Q: What does PET-OMat-S (machine-learned potential) give for InAgSeS [R3m] (1 + 1 superlattice)?
A: The highest Γ-point phonon frequency of the simulation cell is 210.2 cm^-1.

Task: estimate the r2SCAN result for ZnMg3SeSTe2 [Pmm2] (1 + 1 superlattice).
Answer: enthalpy of formation -1.13 eV/atom

Task: estimate the TASK result for Pd6SeS [Amm2] (1 + 1 superlattice).
Answer: calculated electronic band gap 0.00 eV

Q: What does SCAN give for PtPdSi [P4/nmm]?
A: The mean density of states in a window of roughly ±0.4 eV centred on E_F is 0.231 states/eV per atom.

Task: estimate the r2SCAN result for Cd2Co2AuRhTa2 [P-4m2] (1 + 1 superlattice) (remark: doubtful).
Answer: spectral reflectance at 589 nm 55.41 %, index of refraction at 589 nm 4.017, k (589 nm) 3.296, index of refraction at 193 nm 1.563 and k (193 nm) 2.065

Q: What does HSE06 give for TaLiO2 [P6_3/mmc]?
A: The enthalpy of formation is -2.50 eV/atom.

In experiments on TiS2 (C2/m), the volume is 39.12 Å³/atom (diffraction).
Q: What does GFN1-xTB (tight binding) give for cubic TiS2 [Fd-3m]?
A: The mean atomic volume is 18.8 Å3/atom.

Measurements on SnSe2 (P-3m1) find a refractive index of 2.88 (at 589 nm, least principal value).
Q: What does evGW@r²SCAN give for SnSe2 [I-42d]?
A: The lowest photon energy hν with α ≥ 10 μm⁻¹ is 3.275 eV, the spectral reflectance at 589 nm is 20.11 %, the index of refraction at 589 nm is 2.626, the k (589 nm) is 0.000, the index of refraction at 193 nm is 2.009 and the k (193 nm) is 1.937.

Task: estimate the r²SCAN+D3(BJ) result for a two-dimensional structure of Sb2SSe2 (two layers, turned 180°, Se over S).
Answer: ionisation energy 5.33 eV

Q: What does rVV10 give for a two-dimensional structure of PbAt2 (two layers, turned 180°, At over At)?
A: The adhesion energy between the two layers is 0.176 J/m².

Q: What does HSE06 give for Ga2In2P2AsSb [C2] (1 + 1 superlattice)?
A: The calculated electronic band gap is 1.01 eV.

Task: estimate the PBEsol result for TiZrSi [Pma2] (2 + 2 superlattice).
Answer: mean density of states in a window of roughly ±0.4 eV centred on E_F 0.813 states/eV per atom, Hill-averaged shear modulus G_H 52.80 GPa, E_Hill 139.5 GPa, Poisson's ratio from the Hill-averaged bulk and shear moduli 0.321, isotropic aggregate V_P 6.114 km/s and transverse wave speed c_T in a polycrystalline solid 3.138 km/s